Task: estimate the LAK result for TiZrN2 (P-6m2).
Answer: density of electronic states g(E) within roughly 0.2 eV on either side of the Fermi level 0.296 states/eV per atom and Fermi velocity averaged over the Fermi surface 4.759 10⁵ m/s

Experiment gives TiO2 (P21/c) at ambient pressure a volume of 8.68 Å³/atom (diffraction).
Q: What does DFT-r2SCAN give for baddeleyite-type TiO2 (P21/c) (at 6 GPa)?
A: The mean atomic volume is 9 Å³ per atom.

Q: What does DFT-PBE give for Si2SnSr (#123) (at 0.5 GPa) (remark: doubtful)?
A: The Fermi velocity averaged over the Fermi surface is 6.200 10⁵ m/s.

Q: What does TPSS give for S2Se2VW (#156) (on the lattice of WMoS2Se2)?
A: The density of states at the Fermi level is 0.202 states/eV per atom, the spin polarization near the Fermi level is -64.40 % and the largest on-site spin moment is 0.804 Bohr magnetons.

Q: What does rev-vdW-DF2 give for a two-dimensional structure of Bi2ClHfIZr?
A: The calculated energy gap is 0.0 eV.

Task: estimate the DFT (LDA) result for Ge3SSe3Sn (#6) (at 2 GPa).
Answer: effective mass of electrons 0.19 mₑ

Q: What does rigid-ion Morse (force field) give for Ba2O9SrTi3 (#65) (+3% biaxial strain in the (001) plane)?
A: The mean atomic volume is 13 Å³ per atom.

Q: What does DFT-PBE give for Cd3SiS (P3m1)?
A: The density of electronic states g(E) within roughly 0.2 eV on either side of the Fermi level is 0.404 states/eV per atom.

Task: estimate the DFT (LDA) result for C2GeSi3 (#156) (at 8 GPa).
Answer: mean atomic volume 12 Å³ per atom

Task: estimate the mBJ result for Ge3O8Si (#3).
Answer: calculated direct gap Eg,dir 4.317 eV

Q: What does DFT-PBE give for BBaF10P (#189) (+1% biaxial strain in the (0001) plane)?
A: The effective mass of electrons is 0.71 mₑ.

Experiment gives CdS (F-43m) a band gap of 2.4 eV (sphalerite).
Task: estimate the DFT-PBE result for zinc-blende CdS (F-43m).
Answer: calculated direct gap Eg,dir 1.036 eV

Q: What does revTPSS give for Mg10TlGa (C2) (remark: doubtful: it includes the strain energy of another functional's geometry)?
A: The enthalpy of formation is 0.0 eV/atom.

Task: estimate the DFT-r2SCAN result for goethite (FeHO2).
Answer: magnetic moment 0.0 μ_B/atom

Q: What does WC give for N4NbTi3 (#221)?
A: The density of electronic states g(E) within roughly 0.2 eV on either side of the Fermi level is 0.426 states/eV per atom, the VRH shear modulus G is 202.2 GPa, the isotropic Young's modulus in the Voigt–Reuss–Hill (VRH) scheme is 496.3 GPa, the C11 is 696.5 GPa, the C12 is 106.8 GPa and the C44 is 156.4 GPa.

Q: What does WC give for PdNi (R-3m) (-1% uniaxial strain along [11-20])?
A: The density of electronic states g(E) within roughly 0.2 eV on either side of the Fermi level is 1.673 states/eV per atom, the Fermi velocity averaged over the Fermi surface is 2.762 10⁵ m/s, the spin polarization near the Fermi level is -79.24 % and the largest on-site spin moment is 0.810 Bohr magnetons.

Q: What does DFT-PBEsol give for Rb4TiPtCl12 (P-3m1)?
A: The density is 3.452 g/cm3, the mean nearest-neighbour (NN) spacing is 2.573 Å, the length of lattice vector a is 6.885 Å, the c is 11.84 Å and the average first-shell bond length around the Cl site is 2.331 Å.

Task: estimate the PET-OMAD-S (machine-learned potential) result for CHf2N2Ti (#156).
Answer: C44 195.2 GPa, isotropic Poisson ratio (VRH) 0.219, speed of sound (longitudinal, polycrystalline) 6.460 km s⁻¹, transverse elastic wave velocity in the polycrystal 3.875 km s⁻¹ and θD from elastic constants 574.0 K

Q: What does DFT-PBEsol give for Hf2O6Sn (#71)?
A: The mean atomic volume is 11 Å³ per atom.

As measured, Nb (Im-3m) has a density of 8.57 g/cm³ (cubic, 298 K).
Task: estimate the DFT-PBE result for Nb (Im-3m) (remark: doubtful).
Answer: density 8.530 g/cm3

Task: estimate the PET-OMat-S (machine-learned potential) result for Al2Cu3 (#12) (+1.5% biaxial strain in the (001) plane).
Answer: mean atomic volume 13 Å³ per atom

Q: What does DFT-PBEsol give for InN7Sc6 (#12)?
A: The enthalpy of formation is -1.7 eV/atom.

Q: What does GW (G0W0@PBE) give for PtS3SeSn (#156) (-1.6% biaxial strain in the (0001) plane)?
A: The calculated direct gap Eg,dir is 1.981 eV.

Q: What does DFT-PBE give for MoS8W3 (#44) (+1% biaxial strain in the (010) plane) (remark: doubtful)?
A: The effective mass of electrons is 0.59 mₑ.